Calculated properties

Q: What does PBEsol+SOC give for CeIrSn3 in #107?
A: The magnetic moment is 0.2 μB per atom.

Task: estimate the DFT-LDA result for CoPt7 in #225 (-2% biaxial strain in the (001) plane) (remark: doubtful).
Answer: magnetic moment 0.4 μB per atom

Q: What does r2SCAN meta-GGA give for FeNi7B4 in #35 (+4.5% shear strain between [001] and [010])?
A: The magnetic moment is 0.2 μB per atom.

Q: What does r2SCAN meta-GGA give for SrPdFeAs2 in #22 (+2.4% uniaxial strain along [001])?
A: The magnetic moment is 0.0 μB per atom.

Q: What does r2SCAN meta-GGA give for Fe (iron) in #225 (+1.5% uniaxial strain along [111], other dimensions held) (remark: doubtful)?
A: The magnetic moment is 2.9 μB per atom.
Experimentally, unstrained Fe (bcc, Im-3m) has a saturation moment per atom of 2.2 μB.

Task: estimate the SOGGA11 result for MnPt7 in #139 (+1.5% uniaxial strain along [001]).
Answer: magnetic moment 0.0 μB per atom

Task: estimate the GGA-PBEsol result for Fe7Ni in #47 (+1% biaxial strain in the (100) plane).
Answer: magnetic moment 2.2 μB per atom

Task: estimate the LDA+U+SOC result for KNdSe2 in #166 (remark: not the ground state).
Answer: magnetic moment 0.7 μB per atom

Q: What does TM give for WTi2O6 in #162?
A: The magnetic moment is 0.2 μB per atom.

Q: What does GGA-PBEsol give for AcMnTeO6 in P-31m (remark: not the ground state)?
A: The magnetic moment is 0.3 μB per atom.

Task: estimate the DFT-LDA result for CoFe2Si in #225.
Answer: magnetic moment 1.0 μB per atom
In the lab, it shows a saturation moment per atom of 1.3 μB (polycrystal, 1.8 K, SQUID saturation magnetization).

Q: What does GGA-PBEsol give for Co2PtCu2 in R-3m (on the lattice of Co2NiCu2)?
A: The magnetic moment is 0.7 μB per atom.

Q: What does HSE06 hybrid DFT give for alpha-nickel molybdate (+0.8% biaxial strain in the (100) plane)?
A: The magnetic moment is 0.3 μB per atom.

Task: estimate the r2SCAN-L result for InFeIr2 in #221.
Answer: magnetic moment 1.1 μB per atom

Task: estimate the HSE06 hybrid DFT result for ReAu3Cu in C2/c.
Answer: magnetic moment 0.5 μB per atom

Q: What does GGA-PBEsol give for HfTi2Cr2N5 in #160 (R3m order with 30% unlike pairs) (remark: not the ground state)?
A: The magnetic moment is 0.4 μB per atom.

Q: What does HISS give for rutile manganese dioxide (+1.5% biaxial strain in the (001) plane, other dimensions held)?
A: The magnetic moment is 0.0 μB per atom.

Q: What does GGA-PBEsol give for AlB2-type plutonium diboride (+3% uniaxial strain along [0001]) (remark: not the ground state)?
A: The magnetic moment is 1.3 μB per atom.

Task: estimate the PBEsol+SOC result for MnFeRhGe in #216.
Answer: magnetic moment 1.0 μB per atom

Task: estimate the r2SCAN meta-GGA result for Ni7Si in #187.
Answer: magnetic moment 0.5 μB per atom

Q: What does r2SCAN meta-GGA give for MnSe (manganese selenide) in #194 (remark: not the ground state; doubtful: it relaxed to a cell whose proportions differ from the given one's by over 8%)?
A: The magnetic moment is 2.5 μB per atom.

Task: estimate the r2SCAN meta-GGA result for Ni2CuSn in #123 (on the lattice of Pd2CuSn).
Answer: magnetic moment 0.0 μB per atom

Task: estimate the HSE06 hybrid DFT result for VTaO4 in #13.
Answer: magnetic moment 0.3 μB per atom

Task: estimate the HSE06 hybrid DFT result for Cu3RuF7 in #8.
Answer: magnetic moment 0.2 μB per atom

Q: What does PBEsol+SOC give for CeCu2Pb2 in #139?
A: The magnetic moment is 0.2 μB per atom.

Task: estimate the r2SCAN+SOC result for CrCoPt2 in P4/mmm (+3% biaxial strain in the (001) plane).
Answer: magnetic moment 1.3 μB per atom

Q: What does MS-B86bl give for Ni5Al in #123?
A: The magnetic moment is 0.3 μB per atom.

Task: estimate the AM05 result for TiFeN in P4/nmm (spins parallel).
Answer: magnetic moment 0.6 μB per atom

Q: What does GGA-PBEsol give for CoAl2 in #70 (on the lattice of CoCd2)?
A: The magnetic moment is 0.1 μB per atom.

Task: estimate the vdW-DF2 result for CaTiH5 in Imma.
Answer: magnetic moment 0.1 μB per atom

Q: What does GGA-PBEsol give for Hf5CrN6 in #12 (remark: not the ground state; doubtful)?
A: The magnetic moment is 0.2 μB per atom.

Task: estimate the HSE06 hybrid DFT result for Fe6In2SnPb3 in Imm2 (remark: not the ground state).
Answer: magnetic moment 1.4 μB per atom